Computed values

tetragonal ZrCrN2 in P4/mmm was studied in MACE-MPA-0 (machine-learned potential), where its C44 equals 72.83 GPa, its ν_VRH equals 0.299, its longitudinal sound velocity vl (polycrystalline) equals 7.292 km s⁻¹, its S-wave velocity of the polycrystalline material equals 3.901 km s⁻¹ and its Debye temperature from elastic constants equals 588.0 K.
cubic rhodium germanide in Pm-3m was studied in DFT-PBE, where its heat of formation equals -0.3 eV per atom. Measurements on RhGe (Pnma) find a formation enthalpy of -110 kJ/mol, or -0.59 eV per atom (by direct synthesis calorimetry).
monoclinic Ga4PAs2Sb in Pm was studied in DFT-PBE, where its incompressibility equals 58 GPa.
monoclinic Si2GeO6 in C2 ((001) plane strained biaxially by +3%) was studied in PET-MAD-S 1.6 (machine-learned potential), where its atomic volume equals 14 Å³ per atom.
monoclinic Pt5Pd2NiSi8 in Pm (+1.2% axial strain in the [010] direction) was studied in DFT-PBE, where its distance from Pt to its farthest first-shell neighbor equals 2.948 angstrom and its average lateral strain equals -0.409 %.
Within DFT-PBEsol, rhombohedral lanthanum gallate (remark: doubtful) is found to have an orientationally averaged effective hole mass (harmonic average) of 1.270 m₀.
monoclinic Sc7InN8 in C2/m ((010) plane strained biaxially by -1%) was studied in DFT-PBE, where its CBM effective mass equals 0.28 m₀.
Within DFT-r2SCAN, hexagonal SiSn in P6_3mc (remark: doubtful: it includes the strain energy of another functional's geometry) is found to have an E − E(R-3m) of -70.62 meV per atom.
tetragonal Cu3Ni in I4/mmm (-1% axial strain in the [100] direction) was studied in MEAM (force field), where its elastic strain energy equals 0.324 meV per atom and its longitudinal stress in uniaxial tension (+) or compression (−) equals -0.887 GPa.
orthorhombic VWN2 in Imm2 (-3% axial strain in the [100] direction) was studied in DFT-PBEsol, where its atomic volume equals 9 Å³ per atom.
Within DFT-PBEsol, rhombohedral BiAlO3 in R3m ((0001) plane strained biaxially by +1.5%, remaining dimensions unchanged) is found to have a CBM effective mass of 0.32 m₀.
wurtzite MgTe in P63mc (+1.5% biaxial strain in the (0001) plane) was studied in rSCAN, where its calculated band gap Eg equals 2.8 eV. Experiment gives unstrained MgTe (β, wurtzite, P63mc) a band gap of 3.49 eV (direct).